formula	space group	case	theory	remark	result	experiment
Ca3AsSb	Pmm2	-	DFT (PBE)	-	B<sub>0</sub> 28 GPa	-
Mn2PI	P3m1	-	rVV10	-	E<sub>f</sub> -0.1 eV/atom	-
Al<sub>2</sub>NP	P3m1, No. 156	-	DFT-LDA	-	lowest zone-centre optic mode frequency (negative when imaginary) 147.4 cm⁻¹	-
HfSSe	P3m1, No. 156	+2.25% shear deformation between [1-100] and [0001]	PBE+D3(BJ)	without LO-TO splitting	highest Γ-point phonon frequency 305 cm⁻¹	-
ordered CdS<sub>0.5</sub>Se<sub>0.5</sub>	P3m1, No. 156	(0001) biaxial strain, ε = -3%	DFT (PBE)	without LO-TO splitting	highest Γ-point phonon frequency 258 cm⁻¹	-
titanium niobium carbide (Ti<sub>2</sub>Nb<sub>4</sub>C<sub>3</sub>)	P-3m1, No. 164	-	r2SCAN meta-GGA	doubtful	density of states N(E) averaged over approximately E<sub>F</sub> ± 0.2 eV 0.653 states/eV per atom	-
HgTe	F-43m	-	DFT (PBEsol)	-	average volume per atom 35 A^3/atom	volume 33.50 Å³/atom (diffraction)
Ti4AlN3	P63/mmc	+2% biaxial strain in the (0001) plane	WC	-	total energy per atom referenced to zero strain 12.63 meV/atom; mean in-plane stress (negative in compression) 8.854 GPa	-
GeSi3	P-4m2	+1.5% biaxial strain in the (100) plane	DFT (PBE)	-	unit-cell parameter c 5.620 Å; mass per unit volume 2.990 g/cm3; mean nearest-neighbour (NN) spacing 2.404 Å; minimum distance from Ge to its nearest neighbors 2.431 Å; longest Ge bond length in the first coordination shell 2.448 Å; strain perpendicular to the (100) plane -0.639 %	-
MoReTe4	Cm	-	DFT-LDA	doubtful: it includes the strain energy of another functional's geometry	E<sub>f</sub> -0.1 eV/atom	-
TiFe<sub>3</sub>Co<sub>2</sub> intermetallic	Cmmm, No. 65	(010) biaxial strain, ε = -3%	DFT (PBE)	doubtful	magnetic moment per atom 1.5 μB/atom	-
NbWS<sub>2</sub>Te<sub>2</sub>	-	2D sheet, both in-plane lattice constants changed by +0.5%	r2SCAN meta-GGA	doubtful	WF 4.9 eV	-
SnSe2	-	sheet, -1.2% biaxial strain in its plane	DFT-LDA	-	valence band maximum below the vacuum level 6.0 eV	-
ordered Hf<sub>0.5</sub>Zr<sub>0.5</sub>SeTe<sub>0.75</sub>S<sub>0.25</sub>	-	2D sheet, uniaxial strain of +2% parallel to the shortest primitive vector	HSE06 hybrid DFT	doubtful: the step to a band edge, which was taken from another method's bands, may not hold here	electron affinity 5.0 eV	-
In6N5P	P3m1	-0.8% biaxial strain in the (0001) plane	PET-OMAD-S (machine-learned potential)	-	average volume per atom 17 A^3/atom	-
disodium oxide	Pnma, No. 62	+3% [100] uniaxial strain, lateral dimensions fixed	DFT (PBE)	-	mean nearest-neighbour (NN) spacing 2.384 Å; minimum distance from Na to its nearest neighbors 2.376 Å; longest Na bond length in the first coordination shell 2.543 Å	-
In2GaP2As	P-3m1	-	PET-MAD-S 1.6 (machine-learned potential)	-	B<sub>0</sub> 76 GPa	-
2H-gallium antimonide	-	-1.2% axial strain in the [11-20] direction	r2SCAN meta-GGA	-	lowest zone-centre optic mode frequency (negative when imaginary) 42.63 cm⁻¹	-
SrAuAs	P63/mmc	+3% biaxial strain in the (10-10) plane, other dimensions held	DFT (PBE)	-	total energy per atom referenced to zero strain 16.23 meV/atom; mean in-plane stress (negative in compression) 3.232 GPa	-
cobalt platinum nickel silicide (CoPt<sub>2</sub>NiSi<sub>4</sub>)	Pm, No. 6	at 6 GPa	DFT-LDA	-	calculated E<sub>g</sub> 0.0 eV	-
ordered FeSn<sub>0.5</sub>Si<sub>0.5</sub>	P-6m2, No. 187	at 6 GPa	r2SCAN meta-GGA	-	magnetic moment per atom 0.9 μB/atom	-
ordered MoS<sub>0.25</sub>Se<sub>1.75</sub>	Pm, No. 6	ε<sub>biax</sub> = +3% in the (001) plane, all other strains zero	PBE+D3(BJ)	-	hole conductivity effective mass (directional harmonic mean) 0.784 m₀	-
ordered Ga<sub>0.6</sub>Al<sub>0.4</sub>Sb	Imm2, No. 44	-	DFT (PBEsol)	-	E<sub>f</sub> -0.1 eV/atom	-
GeTaCSn	P3m1, No. 156	-	PET-OMat-S (machine-learned potential)	-	average volume per atom 20 A^3/atom	-